{"formula": "BiVS4", "sg": "P2/m, monoclinic", "xc": "PBE+D3(BJ)", "a-axis lattice constant [angstrom]": 5.256, "length of lattice vector b [angstrom]": 3.508, "unit-cell edge length c [angstrom]": 6.586, "theoretical density [g cm⁻³]": 5.318, "mean distance to the closest neighbouring atom [angstrom]": 2.418, "angle β between the conventional lattice vectors a and c [deg]": 93.52}
{"formula": "Co2Pt2GeSi3", "sg": "Pm, monoclinic", "xc": "DFT (PBEsol)", "a-axis lattice constant [angstrom]": 5.262, "length of lattice vector b [angstrom]": 3.448, "unit-cell edge length c [angstrom]": 5.921, "theoretical density [g cm⁻³]": 10.28, "mean distance to the closest neighbouring atom [angstrom]": 2.313, "angle β between the conventional lattice vectors a and c [deg]": 90.68}
{"formula": "ZnN4H8Br2", "sg": "C2/m, monoclinic", "case": "(001) plane strained biaxially by +1%", "xc": "DFT (r2SCAN)", "a-axis lattice constant [angstrom]": 9.402, "length of lattice vector b [angstrom]": 8.340, "unit-cell edge length c [angstrom]": 4.169, "theoretical density [g cm⁻³]": 3.057, "mean distance to the closest neighbouring atom [angstrom]": 1.300, "shortest Br–neighbor distance in the first coordination shell [angstrom]": 2.524}
{"formula": "Ti2SiTe6", "sg": "C2/m", "case": "-1% biaxial strain in the (001) plane", "xc": "PBE+D3(BJ)", "a-axis lattice constant [angstrom]": 19.94, "length of lattice vector b [angstrom]": 3.592, "unit-cell edge length c [angstrom]": 6.359, "theoretical density [g cm⁻³]": 6.489, "mean distance to the closest neighbouring atom [angstrom]": 2.713, "shortest Ti–neighbor distance in the first coordination shell [angstrom]": 2.724}
{"formula": "InGaP2", "sg": "Cm, monoclinic", "case": "(001) plane strained biaxially by +0.5%", "xc": "DFT (PBEsol)", "a-axis lattice constant [angstrom]": 13.33, "length of lattice vector b [angstrom]": 4.010, "unit-cell edge length c [angstrom]": 11.30, "theoretical density [g cm⁻³]": 4.499, "mean distance to the closest neighbouring atom [angstrom]": 2.403, "shortest In–neighbor distance in the first coordination shell [angstrom]": 2.511}
{"formula": "Ge3Si7", "sg": "Imm2, orthorhombic", "case": "(001) plane strained biaxially by +1.5%", "xc": "DFT (r2SCAN)", "a-axis lattice constant [angstrom]": 3.954, "length of lattice vector b [angstrom]": 19.74, "unit-cell edge length c [angstrom]": 5.440, "theoretical density [g cm⁻³]": 3.241, "mean distance to the closest neighbouring atom [angstrom]": 2.380, "shortest Ge–neighbor distance in the first coordination shell [angstrom]": 2.410}
{"formula": "Mo2SSe2Te", "sg": "Cm, monoclinic", "case": "at a pressure of 4 GPa", "xc": "PBE+D3(BJ)", "a-axis lattice constant [angstrom]": 25.43, "length of lattice vector b [angstrom]": 3.253, "unit-cell edge length c [angstrom]": 5.629, "theoretical density [g cm⁻³]": 7.452, "mean distance to the closest neighbouring atom [angstrom]": 2.504, "shortest Mo–neighbor distance in the first coordination shell [angstrom]": 2.405}
{"formula": "SnGe2", "sg": "P-6m2", "xc": "DFT (PBE)", "a-axis lattice constant [angstrom]": 4.272, "unit-cell edge length c [angstrom]": 21.16, "theoretical density [g cm⁻³]": 5.243, "mean distance to the closest neighbouring atom [angstrom]": 2.567, "shortest Ge–neighbor distance in the first coordination shell [angstrom]": 2.498, "maximum first-shell bond length around germanium [angstrom]": 2.698}
{"formula": "Ag2YTe2F", "sg": "Cmmm", "xc": "DFT (PBEsol)", "a-axis lattice constant [angstrom]": 7.830, "length of lattice vector b [angstrom]": 9.102, "unit-cell edge length c [angstrom]": 4.221, "theoretical density [g cm⁻³]": 6.390, "mean distance to the closest neighbouring atom [angstrom]": 2.688}
{"formula": "NaLiI6O16", "sg": "P-4, tetragonal", "xc": "DFT (PBE)", "a-axis lattice constant [angstrom]": 8.091, "unit-cell edge length c [angstrom]": 6.029, "theoretical density [g cm⁻³]": 4.406, "mean distance to the closest neighbouring atom [angstrom]": 1.893, "shortest Na–neighbor distance in the first coordination shell [angstrom]": 2.379, "maximum first-shell bond length around sodium [angstrom]": 2.379}
{"formula": "AlInO3", "sg": "R3c, rhombohedral", "case": "-3% axial strain in the [11-20] direction", "xc": "DFT (LDA)", "a-axis lattice constant [angstrom]": 5.108, "unit-cell edge length c [angstrom]": 13.29, "theoretical density [g cm⁻³]": 6.434, "mean distance to the closest neighbouring atom [angstrom]": 1.900, "shortest O–neighbor distance in the first coordination shell [angstrom]": 1.844, "maximum first-shell bond length around oxygen [angstrom]": 2.285}
{"formula": "Ag2CuSn", "sg": "P21/m, monoclinic", "case": "(010) plane strained biaxially by -1.5%", "xc": "DFT (r2SCAN)", "a-axis lattice constant [angstrom]": 4.836, "length of lattice vector b [angstrom]": 4.643, "unit-cell edge length c [angstrom]": 6.092, "theoretical density [g cm⁻³]": 9.662, "mean distance to the closest neighbouring atom [angstrom]": 2.743, "shortest Sn–neighbor distance in the first coordination shell [angstrom]": 2.682}
{"formula": "LiBaLaTeO6", "sg": "F-43m, cubic", "case": "at a pressure of 4 GPa", "xc": "DFT (r2SCAN)", "a-axis lattice constant [angstrom]": 7.916, "theoretical density [g cm⁻³]": 6.785, "mean distance to the closest neighbouring atom [angstrom]": 2.102, "shortest Ba–neighbor distance in the first coordination shell [angstrom]": 2.800, "maximum first-shell bond length around barium [angstrom]": 2.800, "relative volume change [%]": -3.114}
{"formula": "Na4TeO5", "sg": "P-1, triclinic", "xc": "DFT (PBEsol)", "a-axis lattice constant [angstrom]": 5.706, "length of lattice vector b [angstrom]": 5.739, "unit-cell edge length c [angstrom]": 8.534, "theoretical density [g cm⁻³]": 4.028, "mean distance to the closest neighbouring atom [angstrom]": 2.094, "shortest O–neighbor distance in the first coordination shell [angstrom]": 1.911, "measured": "a = 5.563, b = 5.714, c = 8.462 Å (on the paper's own axes)"}
{"formula": "TbVB4", "sg": "Pbam, orthorhombic", "xc": "DFT (PBE)", "a-axis lattice constant [angstrom]": 6.016, "length of lattice vector b [angstrom]": 11.65, "unit-cell edge length c [angstrom]": 3.459}
{"formula": "In3Na5O4", "sg": "Pmm2, orthorhombic", "case": "+0.5% axial strain in the [010] direction", "xc": "DFT (r2SCAN)", "a-axis lattice constant [angstrom]": 3.495, "length of lattice vector b [angstrom]": 7.644, "unit-cell edge length c [angstrom]": 8.015, "theoretical density [g cm⁻³]": 4.059, "mean distance to the closest neighbouring atom [angstrom]": 2.244, "shortest In–neighbor distance in the first coordination shell [angstrom]": 2.137}
{"formula": "Re3B", "sg": "Cmcm, orthorhombic", "case": "at a pressure of 4 GPa", "xc": "DFT (PBE)", "a-axis lattice constant [angstrom]": 2.892, "length of lattice vector b [angstrom]": 9.357, "unit-cell edge length c [angstrom]": 7.308, "theoretical density [g cm⁻³]": 19.12, "mean distance to the closest neighbouring atom [angstrom]": 2.227, "shortest Re–neighbor distance in the first coordination shell [angstrom]": 2.213, "measured": "Re3B (Cmcm): a = 2.89, b = 9.313, c = 7.258 Å (diffraction, on the paper's own axes); Re3B (orthorhombic, Cmcm) at ambient pressure: density 19.36 g/cm³ (theoretical density)"}
{"formula": "CrTi3ZrN5", "sg": "I4mm, tetragonal", "case": "(001) plane strained biaxially by -2.4%", "xc": "DFT (PBEsol)", "a-axis lattice constant [angstrom]": 2.960, "unit-cell edge length c [angstrom]": 21.48, "theoretical density [g cm⁻³]": 6.300, "mean distance to the closest neighbouring atom [angstrom]": 2.059, "shortest Ti–neighbor distance in the first coordination shell [angstrom]": 2.003, "maximum first-shell bond length around titanium [angstrom]": 2.275}
{"formula": "CsFe2SiAs", "sg": "I4mm, tetragonal", "case": "FM", "xc": "DFT (PBEsol)", "a-axis lattice constant [angstrom]": 3.675, "unit-cell edge length c [angstrom]": 15.47, "theoretical density [g cm⁻³]": 5.525, "mean distance to the closest neighbouring atom [angstrom]": 2.551}
{"formula": "GeBiSbSe4", "sg": "I-4m2", "xc": "DFT (PBEsol)", "a-axis lattice constant [angstrom]": 5.712, "unit-cell edge length c [angstrom]": 11.28, "theoretical density [g cm⁻³]": 6.490, "mean distance to the closest neighbouring atom [angstrom]": 2.798, "shortest Se–neighbor distance in the first coordination shell [angstrom]": 2.731, "maximum first-shell bond length around selenium [angstrom]": 2.910}
{"formula": "Sr3Zr2TiO9", "sg": "Cmmm", "xc": "DFT (PBEsol)", "a-axis lattice constant [angstrom]": 5.727, "length of lattice vector b [angstrom]": 17.28, "unit-cell edge length c [angstrom]": 4.047, "theoretical density [g cm⁻³]": 5.284, "mean distance to the closest neighbouring atom [angstrom]": 2.118, "shortest Ti–neighbor distance in the first coordination shell [angstrom]": 1.935}
{"formula": "In2GaAlN4", "sg": "P3m1, trigonal", "case": "at a pressure of 3 GPa", "xc": "DFT (PBE)", "a-axis lattice constant [angstrom]": 3.343, "unit-cell edge length c [angstrom]": 11.00, "theoretical density [g cm⁻³]": 5.963, "mean distance to the closest neighbouring atom [angstrom]": 1.980}
{"formula": "TaNb2VO10", "sg": "Pm, monoclinic", "case": "-1.5% axial strain in the [100] direction", "xc": "DFT (PBEsol)", "a-axis lattice constant [angstrom]": 3.866, "length of lattice vector b [angstrom]": 3.780, "unit-cell edge length c [angstrom]": 12.70, "theoretical density [g cm⁻³]": 5.172, "mean distance to the closest neighbouring atom [angstrom]": 1.835, "shortest Ta–neighbor distance in the first coordination shell [angstrom]": 1.891}
{"formula": "CoPdSi2", "sg": "P21, monoclinic", "case": "(001) plane strained biaxially by -1.6%", "xc": "DFT (PBE)", "a-axis lattice constant [angstrom]": 4.566, "length of lattice vector b [angstrom]": 4.589, "unit-cell edge length c [angstrom]": 4.764, "theoretical density [g cm⁻³]": 7.374, "mean distance to the closest neighbouring atom [angstrom]": 2.389, "shortest Co–neighbor distance in the first coordination shell [angstrom]": 2.354}